Simulation summary

Within DFT-PBEsol, 4H-silicon carbide in P63mc, hexagonal (-3.6% biaxial strain in the (0001) plane) is found to have a computed band gap of 1.76 eV. Experiment gives unstrained SiC (4H, P63mc) a band gap of 3.3 eV.
Within DFT-r2SCAN, tetragonal Ge3Si in P-4m2, tetragonal (at 8 GPa) is found to have a lattice constant a of 3.857 Å, a lattice constant c of 5.444 Å, a density of 5.042 g/cm³, a mean distance to the nearest neighbour of 2.351 Å, a shortest distance from Ge to its first shell of neighbours of 2.342 Å and a longest distance from Ge to its first shell of neighbours of 2.379 Å.
SrCa2N2 in P-3m1 was studied in DFT-PBEsol, where its bulk modulus equals 69 GPa.
SrCaMgTeO6 in Cm was studied in DFT-r2SCAN (remark: doubtful: the cell and its end members may not have kept one structure), where its energy of mixing from Sr2MgTeO6 and Ca2MgTeO6 in the C2/m structure equals 9.912 meV/atom.
Within PET-OMat-S (machine-learned potential), tetragonal CuIrCa2C in P4/mmm, tetragonal is found to have a bulk modulus of 76 GPa.
Within DFT-HSE06, rhombohedral Cd5S2Se2Te in R3m, rhombohedral is found to have a formation energy of -0.56 eV per atom.
WRu in Pmma (on the lattice of WPt) was studied in DFT-r2SCAN, where its density of states within about 0.2 eV of the Fermi level equals 1.218 states/eV per atom and its mean Fermi velocity equals 3.472 10⁵ m/s.
orthorhombic Pd2Re in Cmcm, orthorhombic (on the lattice of ReNi2) was studied in CHGNet 0.3.0 (machine-learned potential) (remark: without LO-TO splitting), where its highest zone-center phonon equals 379 cm⁻¹.
tetragonal IrLaSiC in P4/nmm, tetragonal was studied in DFT-HSE06 (remark: without LO-TO splitting), where its highest zone-center phonon equals 849 cm⁻¹.
Within DFT-r2SCAN, rhombohedral GaZnAsS in R3m, rhombohedral (+0.75% biaxial strain in the (0001) plane) is found to have a strain normal to the (0001) plane of -0.363 %.
trigonal HgCd5S2Te4 in P3m1, trigonal was studied in OFR2 (remark: doubtful: it includes the strain energy of another functional's geometry), where its formation energy equals -0.47 eV per atom.
Within DFT-PBEsol, orthorhombic Cd3Sn2SSe4 in Imm2, orthorhombic (on the lattice of Zn2Cd3SSe4) is found to have a mean distance to the nearest neighbour of 2.571 Å and a mean distance from the Sn site to its 4 nearest neighbours of 2.728 Å.
Within DFT-r2SCAN, orthorhombic Al3InAs4 in Amm2, orthorhombic is found to have a density of 4.257 g/cm³, a mean distance to the nearest neighbour of 2.475 Å, a lattice constant a of 4.088 Å, a lattice constant b of 8.179 Å, a lattice constant c of 11.56 Å and a mean distance from the As site to its 4 nearest neighbours of 2.505 Å.
Within DFT-r2SCAN, nickel orthosilicate spinel (+3% biaxial strain in the (111) plane, other dimensions held) (remark: without LO-TO splitting) is found to have a highest zone-center phonon of 781 cm⁻¹. As measured, unstrained Ni2SiO4 (spinel, Fd-3m) has a highest zone-centre phonon of 849 cm⁻¹ (Raman).
orthorhombic AgYSSe in Cmm2, orthorhombic (+2.25% uniaxial strain along [010]) was studied in DFT-r2SCAN, where its longest distance from Ag to its first shell of neighbours equals 2.686 Å and its mean transverse strain equals -0.653 %.
triclinic SnCoCl4F2 in P-1, triclinic was studied in DFT-PBEsol, where its volume equals 20.1 Å³ per atom.